Calculated properties

monoclinic Ga<sub>2</sub>Rh<sub>18</sub>La<sub>3</sub>Si<sub>10</sub> (space group C2) (widely separated impurity pair) was studied in rev-vdW-DF2, where its DOS within ~0.4 eV of E<sub>F</sub> equals 0.390 states/eV per atom.
Within TASK, a neutral K vacancy in KC2N2I (space group C2/m) (24-atom cell) is found to have a net spin magnetic moment per cell of 1 Bohr magnetons and a maximum site-projected spin moment of 0.177 Bohr magnetons.
tetragonal MoTa<sub>5</sub>(110) surface (space group P4/mmm) (thickness t = 6.9 Å) was studied in r2SCAN+SOC, where its DOS within ~0.2 eV of E<sub>F</sub> equals 1.197 states/eV per atom.
Neutral antisite bismuth on the lithium sublattice (BiLi) (site 2 of 2) in rhombohedral BiAgLi<sub>2</sub>Cl<sub>6</sub> (space group R3) (30-atom supercell, referenced to the pure elements) was studied in vdW-DF-cx (remark: doubtful: it includes the strain energy of another functional's geometry), where its E<sub>f</sub> equals 3.59 eV.
Zn2SeTe (space group Cm) was studied in r2SCAN, where its unit cell dimension a equals 13.80 Å, its lattice parameter b equals 4.174 Å, its unit cell dimension c equals 7.207 Å and its conventional unit cell angle β equals 100.2 °.
A neutral nitrogen monovacancy (VN) (next to 3 Ge and 1 Si) in rhombohedral ZrGe<sub>4</sub>SiN<sub>8</sub> (space group R3m) (calculated in a cell of 28 atoms) was studied in HSE06 (remark: doubtful), where its theoretical largest spacing between adjacent energy levels near the Fermi level equals 0.669 eV and its net spin magnetic moment per cell equals 1 Bohr magnetons.
Within DD-RSH-CAM, As substituting for Bi in skippenite (Bi2Se2Te) (space group R-3m) (1 in 14) is found to have a theoretical largest spacing between adjacent energy levels near the Fermi level of 1.105 eV and a theoretical E<sub>gap</sub> (HOMO-LUMO) of 1.105 eV. As measured, undoped Bi2Se2Te (alloy, R-3m) has a band gap of 0.25 eV (ARPES at 10-80 K).
cubic ZnPtRhSc(110) surface (space group F-43m) (thickness t = 4.4 Å) was studied in PBEsol, where its DOS within ~0.2 eV of E<sub>F</sub> equals 0.369 states/eV per atom.